Q: What does HSE06 hybrid DFT give for In4Se3S [P63mc]?
A: The calculated smallest valence-to-conduction band separation at the same k-point is 1.28 eV.

Task: estimate the r2SCAN+rVV10 result for Li2Zr2Rh2TlSb [I-42d].
Answer: shear modulus of elasticity 66 GPa and E 170 GPa

Q: What does HSE06 hybrid DFT give for trigonal tungsten(VI) oxide [P-3]?
A: The E$_{form}$ is -2.12 eV per atom.
Measurements on WO3 (P21/c) find a formation enthalpy of -2.185 eV/atom.

Task: estimate the r2SCAN meta-GGA result for trigonal gallium(II) selenide [P-3m1].
Answer: calculated Kane energy parameter of the lowest vertical band-to-band transition 2.67 eV

Q: What does r2SCAN meta-GGA give for the (10-14) facet of rhombohedral Ga$_5$PtCo$_4$ [R-3m]?
A: The WF is 4.67 eV.

Task: estimate the HSE06 hybrid DFT result for sillimanite (Al$_2$SiO$_5$) [Pnma].
Answer: calculated E$_{gap}$ 7.07 eV
As measured, it has a band gap of 9.1 eV (single crystal, XPS valence edge plus core-level electron energy loss onset).

Task: estimate the r2SCAN+rVV10 result for tetragonal Al$_2$Mg [P4/nmm].
Answer: plasma frequency anisotropy ω$_p$,mid/ω$_p$,max along the principal axes 1, solar absorptance of a flat surface 11 %, daylight transmittance at a film thickness of 10 nm 10 %, −ε$_1$/ε$_2$ at 633 nm 1.98, 633 nm reflectivity 89 % and reflectance contrast between polarisations at 633 nm 2 points

Task: estimate the r2SCAN+rVV10 result for rhombohedral ScAgSeS [R3m].
Answer: bulk modulus 77 GPa

Q: What does r2SCAN+U give for HP-VPP?
A: The mean free path at which the normalized cumulative κ$_{ph}$ reaches 0.5 at 300 K in r²SCAN+U BTE calculations is 59.1 nm and the four-phonon contribution to the total scattering rate of heat-carrying phonons at 300 K (BTE, r2SCAN+U) is 8.5 %.

Task: estimate the an optimally tuned hybrid (PBE-based) result for monoclinic PtPdNd$_2$O$_5$ [Pm] (remark: 4f levels left out).
Answer: calculated optimally tuned hybrid-functional separation between the lowest direct gap and the fundamental gap 0.17 eV, optimally tuned short-range exact-exchange fraction 18.6 % and spread Ω of the Wannier function used in the optimal tuning 1.31 Å²

Task: estimate the r2SCAN meta-GGA result for CaFeO3 [Pnma].
Answer: theoretical density 4.54 g/cm^3 and D(E$_F$) 0.18 per eV per atom

Task: estimate the r2SCAN meta-GGA result for the (20-1) facet of monoclinic Si$_5$As$_2$ [C2/m].
Answer: WF 4.72 eV

Q: What does r2SCAN+rVV10 give for orthorhombic Mn$_2$KHTe$_2$ [Pmmn]?
A: The bulk modulus is 20 GPa.

Q: What does r2SCAN, from the optical spectrum give for rhombohedral TaHfN$_2$ [R-3m]?
A: The intraband plasma energy ħω_p is 8.87 eV.

Q: What does r2SCAN meta-GGA give for Al2SnTe4 [I4]?
A: The bulk modulus is 20 GPa.

Task: estimate the HSE06 hybrid DFT result for Be5Si2N6 [C222].
Answer: calculated smallest valence-to-conduction band separation at the same k-point 4.59 eV, theoretical density 3.15 g/cm^3 and energy above the lowest-energy combination of other phases 65 meV atom⁻¹

Q: What does r2SCAN meta-GGA give for trigonal RuSiP$_3$ [P-31c]?
A: The theoretical density is 4.94 g/cm^3, the energy above the lowest-energy combination of other phases is 143 meV atom⁻¹, the E$_{coh}$ is 4.61 eV per atom and the D(E$_F$) is 0.03 per eV per atom.

Task: estimate the r2SCAN meta-GGA result for orthorhombic Ti$_2$CaO$_4$ [Cmcm].
Answer: bulk modulus 195 GPa

Task: estimate the Eliashberg theory (on r2SCAN's linear response, with PBEsol's spin-orbit correction) result for tetragonal ordered Ta$_{0.5}$Nb$_{2.5}$Sn [P4/mmm].
Answer: electron–phonon coupling constant times mean square phonon energy (r2SCAN, including any spin–orbit correction) 150 meV² and ω$_{log}$ (r2SCAN, with any SOC correction) 16.5 meV

Task: estimate the r2SCAN, for the best-conducting or the mean polarisation result for tetragonal Hg$_2$Mg [P4/nmm].
Answer: E$_{pl}$ of the lowest plasmon mode (best-conducting or average polarization) 8.26 eV

Task: estimate the r2SCAN meta-GGA result for cubic Bi$_4$Cu$_3$Ac$_3$ [I-43d].
Answer: theoretical density 10.26 g/cm^3, energy above the lowest-energy combination of other phases 46 meV atom⁻¹ and E$_{coh}$ 3.87 eV per atom

Task: estimate the HSE06 hybrid DFT result for orthorhombic CdMgGeO$_4$ [Pnma].
Answer: E$_{form}$ -1.92 eV per atom

Q: What does r2SCAN+DMFT at 600 K with no U on the anions, paramagnetic, at long wavelengths give for monoclinic Mn$_2$NiHgO$_6$ [C2/m]?
A: The long-wavelength index of refraction from dynamical mean-field theory is 2.25.

Q: What does r2SCAN+U give for the (100) facet of tetragonal Ni$_3$MgO$_4$ [I4/mmm]?
A: The E$_{surf}$ is 1.13 J/m2.